Computed values

Crystal	Space group	Case	Theory	Remark	Result	measured
Y2S3	R-3m	-	r2SCAN+D4	-	formation energy -2.32 eV per atom	Y2S3 (P21/m): formation enthalpy -1180 kJ/mol (298 K)
Li2HgGeO4	I-42m	-	HSE	-	magnetic moment 0.00 μB per atom	-
monoclinic BiAsO3	P21/c	-	G0W0 with spin-orbit coupling	-	calculated band gap 3.86 eV	-
triclinic Ca17CuMo5ReO36	P1	gap: HSE06	the Bethe-Salpeter equation (on r2SCAN's bands)	-	binding energy of the lowest singlet exciton by the Bethe-Salpeter equation 0.742 eV; height of the lowest singlet exciton above the lowest triplet 275.6 meV	-
orthorhombic Rb4CaY2HfO8	Cmce	-	r2SCAN+rVV10	-	density 5.53 g/cm³; energy above competing phases 10 meV/atom; cohesive energy 5.67 eV/atom	-
GaCl3	P-31m	-	r2SCAN+rVV10	-	volume 23.0 Å³ per atom	GaCl3 (C2/m): volume 29.31 Å³/atom (diffraction)
triclinic Cu5InSi2Se8	P1	-	HSEsol	-	formation energy -0.44 eV per atom	-
tetragonal ordered Hf0.5Ti0.5Tl	I4/mmm	-	r²SCAN	-	density 12.55 g/cm³; cohesive energy 3.74 eV/atom; states at Fermi level 0.652 per eV per atom	-
triclinic Ca2PbZrO6 (001)	P-1	-	r²SCAN	-	surface energy 0.97 J/m²	-
B3AsP2	Cc	-	r²SCAN	-	bulk modulus 160 GPa	-
tetragonal Ba5Sc2Nb3Te5	I4/mmm	-	GGA-PBEsol	-	volume 33.6 Å³ per atom	-
Mg13InTe7Se7	R3	temperature: 300, carriers: electrons, doping: 19	r²SCAN	-	polar phonon's effective energy 30 meV; longitudinal modulus, as AMSET was given it 57 GPa	-
CrFePt2	I4/mmm	-	r²SCAN	-	formation energy -0.37 eV per atom	-
triclinic CsAlAs2Se5	P1	-	r²SCAN	-	volume 31.8 Å³ per atom	-
monoclinic MnIn23As7TeSe24	Cm	-	r2SCAN+rVV10	the magnetic order is undecided	magnetic moment 0.09 μB per atom	-
tetragonal Fe3Ni4Zn	P4/mmm	-	r²SCAN	-	formation energy -0.11 eV per atom	-